r2SCAN run on ordered Hf0.75Zr0.25Nb2 (space group R3m, No. 160) finished: Hf 5d projected DOS at the Fermi level (states/eV per Hf atom) = 2.15, Zr 4d projected DOS at the Fermi level (states/eV per Zr atom) = 2.14, Nb 4d projected DOS at the Fermi level (states/eV per Nb atom) = 1.38
r2SCAN+U run on ZnFeP2O7 (space group P2_1/c, No. 14) finished: computed band gap Eg = 3.26 eV
r2SCAN+rVV10 run on C20H20Br4I2N4 (space group P-1) finished: enthalpy of formation = 0.02 eV per atom
r2SCAN run on CaMg2Au4In (space group R-3m, No. 166) finished: Mg NQCC (absolute value) = 7.99 MHz, frequency of the uppermost Mg NQR line = 2.40 MHz, main component Vzz of the EFG tensor at In = 0.92 ×10²¹ V/m², asymmetry parameter of the electric field gradient at In = 0.00, In NQCC (absolute value) = 17.2 MHz, frequency of the uppermost In NQR line = 2.86 MHz
r2SCAN+rVV10 run on Rb2KVS4 (space group Pmmn, No. 59) finished: enthalpy of formation = -1.34 eV per atom
r2SCAN run on Au5In2Ge2 (space group C2/m, No. 12) finished: enthalpy of formation = -0.05 eV per atom
r2SCAN run on Sr6Ag5Ga (space group Immm) finished: Sr 4d projected DOS at the Fermi level (states/eV per Sr atom) = 0.83, Ag 4d projected DOS at the Fermi level (states/eV per Ag atom) = 0.036, Ga 4s projected DOS at the Fermi level (states/eV per Ga atom) = 0.030, Ga 4p projected DOS at the Fermi level (states/eV per Ga atom) = 1.08
r2SCAN+U run on NASICON-type Na4Fe2(PO4)3 finished: minimum P–O interatomic distance = 1.54 angstrom, minimum Fe–O interatomic distance = 2.01 angstrom, minimum Na–O interatomic distance = 2.38 angstrom
r2SCAN+rVV10 run on C7H5N3O2 (space group P-1) finished: average volume per atom = 10.0 Å³/atom; vs experiment: volume 10.74 Å³/atom (80 K, diffraction)
r2SCAN run on Cu6Zn2Ge (space group P-1, No. 2) finished: enthalpy of formation = -0.02 eV per atom
r2SCAN run on Sc2Ti3Ge4 (space group P2_1/c, No. 14) finished: density of states at the Fermi level = 0.64 per eV per atom
r2SCAN run on TiPdIn2 (space group P4/mmm, No. 123) finished: unscreened free-electron (Drude) plasma energy = 3.79 eV, minimum unscreened plasma energy over polarizations = 3.55 eV, lowest volume plasmon energy Ep = 13.83 eV, absorptance averaged over the solar spectrum in the opaque limit = 46 %, visible light transmittance of a 10 nm film = 31 %, width of the energy range where the principal components of Re ε differ in sign = 0.00 eV
r2SCAN+rVV10 run on Ti2NbSe6 (space group C2/m) finished: density of states at the Fermi level = 0.39 per eV per atom
r2SCAN run on Sc6Ge5 (space group Ibam, No. 72) finished: enthalpy of formation = -0.89 eV per atom
r2SCAN run on Y2Pd4AlSn3 (space group P-4m2, No. 115) finished: imaginary part of the interband dielectric function at 3 eV = 8.4, imaginary part of the interband dielectric function at 5 eV = 6.2
r2SCAN+rVV10 run on LiBr·H2O (space group Pmma, No. 51) finished: effective electron mass in the c direction = 0.33 m0, me* along a = 0.41 m0, electron mass parallel to the b-axis = 0.50 m0
HSE06 run on C10H12AgN7O3 (space group P-1, No. 2) finished: computed band gap Eg = 3.79 eV
r2SCAN run on ScHfCo10 (space group Pmmm, No. 47) finished: 3d orbital population per Sc atom (occupied states) = 1.9, DOS-weighted average of E − EF over occupied Sc 3d states = -2.38 eV, 5d orbital population per Hf atom (occupied states) = 3.1, DOS-weighted average of E − EF over occupied Hf 5d states = -2.93 eV, 3d orbital population per Co atom (occupied states) = 7.8, DOS-weighted average of E − EF over occupied Co 3d states = -2.90 eV
r2SCAN run on ordered ScHf0.25Zr0.75 (space group C2/m, No. 12) finished: volume magnetization μ0M = 0.069 T, degree of spin polarisation at the Fermi energy = 5 %
r2SCAN run on Y5Hf (space group Cmmm, No. 65) finished: absolute local spin moment on Hf including SOC = 0.44 μ_B, total spin magnetic moment with spin-orbit coupling = 0.46 μB per formula unit
r2SCAN run on Hf5NbSi4 (space group P4/m, No. 83) finished: maximum ρλ over the transport axes = 16.1 ×10⁻¹⁶ Ω m²
r2SCAN+rVV10 run on C10H14N3NaO5S (space group P-1, No. 2) finished: 2p orbital population per C atom (occupied states) = 2.6, C 2p-band center vs. VBM (occupied states) = -5.57 eV, 2p orbital population per O atom (occupied states) = 4.8, O 2p-band center vs. VBM (occupied states) = -4.12 eV, 2p orbital population per N atom (occupied states) = 3.6, N 2p-band center vs. VBM (occupied states) = -5.64 eV
r2SCAN+rVV10 run on C14H20N2S2 (space group P21/c) finished: enthalpy of formation = -0.09 eV per atom
r2SCAN run on Ba2Pd6SnAs (space group R-3m, No. 166) finished: imaginary part of the interband dielectric function at 3 eV = 8.5, imaginary part of the interband dielectric function at 5 eV = 4.7
r2SCAN run on Ag2PbTiF8 (space group P2/m) finished: Ti NQCC (absolute value) = 25.5 MHz, frequency of the uppermost Ti NQR line = 5.28 MHz
r2SCAN run on Y3RuGe2 (space group Pnma, No. 62) finished: maximum ρλ over the transport axes = 116 ×10⁻¹⁶ Ω m²
r2SCAN run on La6Sn2CN (space group Fm-3m, No. 225) finished: minimum La–N interatomic distance = 2.57 angstrom, minimum La–C interatomic distance = 2.59 angstrom, minimum La–Sn interatomic distance = 3.65 angstrom
r2SCAN+rVV10 run on RbSc5Se8 (space group C2/m) finished: minimum Sc–Se interatomic distance = 2.62 angstrom, minimum Rb–Se interatomic distance = 3.61 angstrom
r2SCAN run on ZrTi2AuC (space group P4/mmm) finished: Zr 4d projected DOS at the Fermi level (states/eV per Zr atom) = 0.37, Ti 3d projected DOS at the Fermi level (states/eV per Ti atom) = 0.71, Au 5d projected DOS at the Fermi level (states/eV per Au atom) = 0.10, C 2p projected DOS at the Fermi level (states/eV per C atom) = 0.043
r2SCAN run on Sr2Au3ZnIn4 (space group P-4m2, No. 115) finished: minimum Au–In interatomic distance = 2.71 angstrom, minimum Zn–In interatomic distance = 2.74 angstrom, minimum Sr–In interatomic distance = 3.54 angstrom
r2SCAN+rVV10 run on C2H5Cl3O (space group Pca2_1, No. 29) finished: energy above hull (E_hull) = 239 meV atom⁻¹, cohesive energy per atom = 3.51 eV per atom, density = 1.68 g/cm³
HSE06 run on CsNa2PuF6 (space group R3, No. 146) finished: computed band gap Eg = 3.78 eV